DFT results

chalcopyrite cadmium tin arsenide
functional: HSE06
theoretical electronic band gap: 0.23 eV
measured: band gap = 0.26 eV (chalcopyrite, 0 K)

rutile germania [No. 136]
functional: HSE06
theoretical electronic band gap: 3.74 eV
measured: band gap = 4.6 eV (rutile, single crystal, spectroscopic ellipsometry)

CoNi3Si4 [No. 6], (010) plane strained biaxially by +3%
functional: optB88-vdW
theoretical electronic band gap: 0.00 eV

lithium hexafluorophosphate [No. 148], (0001) plane strained biaxially by +3%
functional: GW (G0W0 from PBEsol)
theoretical electronic band gap: 12.59 eV

ordered Mg0.5Zn0.5O [No. 115]
functional: HSE06@PBE
theoretical electronic band gap: 3.74 eV
measured: Mg0.5Zn0.5O (alloy): band gap = 4.5 eV (film)

TaNbO5 [No. 6], -1% uniaxial deformation along [001]
functional: PBE
theoretical electronic band gap: 1.66 eV

CdHgZnTe3 [No. 44]
functional: PBE
theoretical electronic band gap: 0.30 eV

FePd [P3m1]
functional: PBEsol
theoretical electronic band gap: 0.00 eV